First-principles data

| Formula | Space group | Theory | Remark | Result | lab value |
|---|---|---|---|---|---|
| La₂Ti₂O₇ | P2₁ | r2SCAN+rVV10 | - | net magnetic moment μ 0.00 Bohr magnetons per atom | - |
| LiTbSe2 | R-3m | r2SCAN | - | formation energy per atom -1.96 eV per atom | - |
| K₃Mg₂F₇ | I4/mmm | r2SCAN | - | net magnetic moment μ 0.00 Bohr magnetons per atom | - |
| Ag₂CdGeTe₄ | I4̄ | r2SCAN+rVV10 | - | volume per atom 31.7 Å³ per atom | - |
| Gd₃Mo₆SbO₂₄ | P1 | r2SCAN | the magnetic order is undecided | maximum local magnetic moment 6.89 μ_B; saturation magnetisation μ_0M_s 0.52 T; energetic preference for ferromagnetism over the lowest-lying alternative ordering 0.0 meV per magnetic atom | - |
| Zr₄TiN₅ | I4/m | r2SCAN | - | crystallographic density Dx 6.91 g/cm3; E_hull (compound itself excluded from the hull) 49 meV atom⁻¹; E_coh per atom 7.03 eV per atom; N(EF) 0.37 per eV per atom | - |
| Cs₁₂Pb₁₁CrBr₂₄Cl₁₂ | P1̄ | r2SCAN | the magnetic order is undecided | maximum local magnetic moment 3.48 μ_B; saturation magnetisation μ_0M_s 0.02 T; energetic preference for ferromagnetism over the lowest-lying alternative ordering 0.0 meV per magnetic atom | - |
| SrLa₃Ru | Pm3̄m | r2SCAN | - | bulk modulus B0 37 GPa | - |
| ThFe₂Al | Pmma | r2SCAN | - | formation energy per atom -0.20 eV per atom | - |
| chalcopyrite CuGaTe₂ | - | the study of doping limits (r2SCAN, against HSE06's band edges) | - | p-type dopability limit above the valence band edge -0.38 eV; n-type pinning energy below the CBM 0.61 eV | - |
| FeGa₂(PO₄)₃ (111) | C2 | r2SCAN+U | - | surface energy σ 1.00 J/m2 | - |
| IrGe | Pnma | r2SCAN | - | formation energy per atom -0.34 eV per atom | formation enthalpy -66.2 kJ/mol, or -0.343 eV per atom (by direct synthesis calorimetry) |